Computed values

| compound | symmetry | case | theory | computed band gap [eV] | measured |
|---|---|---|---|---|---|
| ZnCuLaMg | No. 216 | at the lattice parameters of MgScCuZn | N12-SX | 0.00 | - |
| YLiSeTe | No. 156 | - | r2SCAN+rVV10 | 2.11 | - |
| YVSe4 | I41/a | - | HSE06 | 0.92 | - |
| CsGeO6I | No. 149 | - | HSE06 | 4.68 | - |
| ZnYSi | No. 109 | at the lattice parameters of LaZnSi | r2SCAN | 0.00 | - |
| In3BN2P2 | No. 156 | - | HSE06 | 0.00 | - |
| SnInF5 | No. 71 | under biaxial strain of -1.5% in the (001) plane | BEEF-vdW | 1.97 | - |
| IrAuSe2 | No. 166 | - | HSE06 | 1.57 | - |
| 1T-PtTe2 | - | under biaxial strain of -2.4% in the (0001) plane | rev-vdW-DF2 | 0.00 | PtTe2 (1T monolayer, P-3m1): band gap = 0.51 eV (monolayer, film, scanning tunneling spectroscopy) |
| Al2GaPAs2 | No. 119 | under biaxial strain of +1.2% in the (001) plane | HSE06 | 2.04 | - |
| ordered Ba0.75Sr0.25O | No. 221 | - | GW (G0W0 from HSE06) | 3.87 | - |
| GaCoMg | No. 107 | - | rMGGAC | 0.00 | - |